Computed values

MnPbTeO6 (P312), point defect F_{O}, x_F = 2.78%; HISS (remark: not the ground state); calculated width of the largest electronic gap close to E_F: 2.760 eV; calculated gap between the highest occupied and lowest unoccupied levels: 2.760 eV; net spin magnetic moment per cell: 19 μB; max. atomic spin moment m_s: 3.490 μB
NaBiF6 (R-3), point defect Ba_{Na}, 1 out of 4; PBEsol; calculated width of the largest electronic gap close to E_F: 4.816 eV; calculated gap between the highest occupied and lowest unoccupied levels: 0.000 eV
roquesite (CuInS2), point defect Ga_{In}, x_Ga = 10%; HISS; calculated width of the largest electronic gap close to E_F: 2.006 eV; calculated gap between the highest occupied and lowest unoccupied levels: 2.006 eV; vs measured: undoped CuInS2 (chalcopyrite, I-42d): band gap 1.5 eV
LiSbF6 (R-3), point defect Hg_{Li}, 1 out of 4; HSEsol; calculated width of the largest electronic gap close to E_F: 4.259 eV; calculated gap between the highest occupied and lowest unoccupied levels: 0.983 eV; net spin magnetic moment per cell: 1 μB; max. atomic spin moment m_s: 0.392 μB
MoBiF6 (R-3); PBEsol; calculated width of the largest electronic gap close to E_F: 1.375 eV; calculated gap between the highest occupied and lowest unoccupied levels: 1.375 eV
GeS2 (Fdd2), vanadium incorporated on the Ge sublattice (site 1 of 2), 1 out of 12; HSE06; calculated width of the largest electronic gap close to E_F: 2.164 eV; calculated gap between the highest occupied and lowest unoccupied levels: 2.164 eV; net spin magnetic moment per cell: 1 μB; max. atomic spin moment m_s: 0.998 μB; vs measured: undoped GeS2 (phase not stated): band gap 3.4 eV
Pt3SnSeS7 (Cm), neutral point defect V_{Pt} (site 1 of 3), supercell size: 24 atoms; HSE06+D3(BJ); calculated width of the largest electronic gap close to E_F: 1.334 eV; calculated gap between the highest occupied and lowest unoccupied levels: 1.334 eV
ordered Sn0.0625Ge0.375Si0.5625 (Pm); HSE06; calculated width of the largest electronic gap close to E_F: 0.575 eV; calculated gap between the highest occupied and lowest unoccupied levels: 0.575 eV
RbKCd2As2 (P4mm), Sr substituting for Rb, 1 in 4; HSE06; calculated width of the largest electronic gap close to E_F: 0.595 eV; calculated gap between the highest occupied and lowest unoccupied levels: 0.000 eV
Ga2Se2Te (I41md), point defect Sb_{Te}, 1 out of 6; HISS; calculated width of the largest electronic gap close to E_F: 1.573 eV; calculated gap between the highest occupied and lowest unoccupied levels: 1.573 eV; net spin magnetic moment per cell: 1 μB; max. atomic spin moment m_s: 0.390 μB
perovskite CdSnO3, point defect Si_{Sn}, 1 out of 8; HSE06; calculated width of the largest electronic gap close to E_F: 2.558 eV; calculated gap between the highest occupied and lowest unoccupied levels: 2.558 eV; vs measured: undoped CdSnO3 (Pnma): band gap 3.0 eV (powder)
SnSb2Te4 (R-3m); vdW-DF3-opt1; calculated width of the largest electronic gap close to E_F: 0.255 eV; calculated gap between the highest occupied and lowest unoccupied levels: 0.255 eV